Task: estimate the r2SCAN result for ScZrCd in I4mm.
Answer: formation energy -0.19 eV per atom

Q: What does r2SCAN give for LaPdTl in P-62m, #189?
A: The formation energy is -0.75 eV per atom.

Q: What does r2SCAN give for Cd2K in P6_3/mmc, #194?
A: The formation energy is -0.10 eV per atom.

When PdSn2 (I41/acd) is measured, the formation enthalpy is -150 kJ/mol (at 300 K, by direct drop calorimetry).
Task: estimate the PBE result for PdSn2 in Fm-3m.
Answer: formation energy -0.38 eV per atom

Q: What does r2SCAN give for thallium tricyanomethanide (TlC4N3) in P-1, #2?
A: The formation energy is 0.39 eV per atom.

Q: What does HSE06+D3 give for PSI in P21/c?
A: The formation energy is -0.13 eV per atom.

Task: estimate the r2SCAN result for AgPd3Sr2 in P6_3/mmc, #194.
Answer: formation energy -0.55 eV per atom

Q: What does r²SCAN+D4 give for AuClS in P2_1/c, #14?
A: The formation energy is -0.26 eV per atom.